First-principles data

With r²SCAN+SOC, we obtain for orthorhombic AlZnAg2Te4 [Fmm2, orthorhombic] (remark: doubtful: it includes the strain energy of another functional's geometry) an energy relative to the I-4 order of -0.513 meV/atom.

Calculations on orthorhombic Ni4Pt4Mn3 [Immm, orthorhombic] ((001)-plane biaxial strain: -0.75%) with DFT (PBEsol) (remark: not the ground state) yield a longest distance from Mn to its first shell of neighbours of 2.809 Å and a strain normal to the (001) plane of 0.668 %.

Calculations on CrNi2Al3 [P4/mmm] with PET-OMat-S (machine-learned potential) (remark: not the ground state) yield a shear modulus (Hill average) of 72.44 GPa, a Young's modulus (Hill average) of 186.3 GPa, an elastic constant C11 of 207.1 GPa, an elastic constant C12 of 101.2 GPa, an elastic constant C13 of 127.7 GPa and an elastic constant C33 of 179.5 GPa.

With r²SCAN+D3(BJ), we obtain for C4H5BrN2O [P-1] (-2% biaxial strain in the (001) plane) a hole mass (harmonic mean over directions) of 3.062 m_e, an energy relative to the unstrained cell of 0.608 meV/atom and a mean in-plane stress, positive in tension of -0.508 GPa.

With vdW-DF2, we obtain for tetragonal Zn2GaZr [I4/mmm, tetragonal] a density of states within about 0.2 eV of the Fermi level of 0.584 states/eV per atom and a mean Fermi velocity of 5.291 10⁵ m/s.

With DFT (PBEsol), we obtain for rhombohedral ZnCu2IrSc4 [R-3m, rhombohedral] an energy of formation of -0.51 eV/atom.

Calculations on trigonal TiCoN2 [P3m1, trigonal] with PET-OMat-S (machine-learned potential) yield a shear modulus (Hill average) of 59.77 GPa, a Young's modulus (Hill average) of 164.5 GPa, an elastic constant C11 of 343.0 GPa, an elastic constant C12 of 163.5 GPa, an elastic constant C13 of 149.3 GPa and an elastic constant C33 of 384.5 GPa.

With r²SCAN0, we obtain for orthorhombic NiPt2Hf3Si3 [Imm2, orthorhombic] a calculated band gap of 1.92 eV.

Calculations on RuZn [Pm-3m] with DFT (r2SCAN) yield a density of states within about 0.2 eV of the Fermi level of 0.732 states/eV per atom, a mean Fermi velocity of 5.352 10⁵ m/s, a spin polarisation near the Fermi level of -53.27 % and a largest spin moment on one atom of 1.146 μB.

Calculations on trigonal CoPbLiH6 [P3m1, trigonal] with MACE-MPA-0 (machine-learned potential) yield a lowest optical phonon at the zone centre (negative if imaginary) of 51.38 cm⁻¹.

With rVV10, we obtain for orthorhombic NbO2 [Fmm2, orthorhombic] a volume of 12.8 Å³/atom. In experiments on NbO2 (I41/a), the volume is 11.69 Å³/atom (diffraction).

With PET-OMat-S (machine-learned potential), we obtain for Co3Ni7 [Amm2] (-1% uniaxial strain along [100]) an energy relative to the unstrained cell of 0.527 meV/atom and a uniaxial stress, positive in tension of -1.554 GPa.

Calculations on tetragonal W3Ta5 [P4/mmm, tetragonal] with SCAN yield a density of states within about 0.2 eV of the Fermi level of 0.925 states/eV per atom.

Calculations on orthorhombic Cu4LiNi7 [Pmm2, orthorhombic] with PBEsol+DMFT yield a largest lasting moment of a d shell in the paramagnet of 0.273 μB, a largest instantaneous moment of a d shell of 1.013 μB and a mass enhancement of the quasiparticles of 2.053.

Calculations on tetragonal CdBeO2 [I-42d, tetragonal] with DFT (PBEsol) yield a bulk modulus of 150 GPa.

With DFT-LDA, we obtain for cubic AlPtV6 [Pm-3, cubic] a density of states within about 0.2 eV of the Fermi level of 1.455 states/eV per atom.